First-principles data

Crystal & Space group & System & Method & Remark & Result & experimental value \\
\hline
K3Au3Sb2 & R-3m & +1.5% uniaxial strain along [0001] & PET-OMat-S (machine-learned potential) & - & lowest q = 0 optical phonon frequency ν$_{opt}$ (minus sign if imaginary) 24.38 cm⁻¹ & - \\
Mo$_{2}$W$_{2}$SSe$_{7}$ & #6 & +4.5% (001) biaxial strain, out-of-plane dimension fixed & HSE06@PBE & - & computed energy gap 0.92 eV & - \\
ordered Sc$_{0.5}$Ga$_{0.5}$N & #156 & +2% isotropic strain within the (11$\bar{2}$0) plane & DFT-PBE & without LO-TO splitting & highest phonon wavenumber at q = 0 (without LO–TO splitting) 586 cm⁻¹ & - \\
InZn$_{2}$Eu$_{2}$ & #127 & - & PBE+U & - & lattice constant a 8.120 angstrom; lattice constant c 4.192 angstrom & - \\
ordered RuGe$_{0.5}$Si$_{0.5}$ & #123 & under 8 GPa pressure & BLYP & - & volume per atom 13.6 Å^3/atom & - \\
CuAuGa2Se4 & I-4 & - & SevenNet-l3i5 (machine-learned potential) & - & incompressibility 57 GPa & - \\
VHfSe$_{2}$Te$_{2}$ & - & sheet & rVV10 & - & magnetic moment per atom 0.23 μ_B/atom & - \\
cadmium chloride & #58 & using the CaCl$_{2}$ cell parameters & LAK & - & computed E$_{g}$^dir 3.040 eV & unstrained CdCl2 (R-3m): band gap 6.4 eV (single crystal, near-normal-incidence reflectance) \\
Sc$_{3}$Y$_{2}$N$_{5}$ & #12 & - & MACE-MPA-0+D3(BJ) (machine-learned potential) & - & incompressibility 190 GPa & - \\
SbTaCl$_{8}$ & #3 & - & r2SCAN+rVV10 & - & orientationally averaged effective hole mass (harmonic average) 1.822 m₀ & - \\
Pt$_{4}$S$_{5}$Te$_{2}$Se & - & sheet & DFT-PBEsol & doubtful & ionization energy 5.13 eV & - \\
Sb4GaVO10 & Cm & -2.4% biaxial strain in the (001) plane & DFT-PBE & - & maximum first-shell bond length around vanadium 1.728 angstrom; ε$_{⊥}$ (normal to the (001) plane) 0.738 % & - \\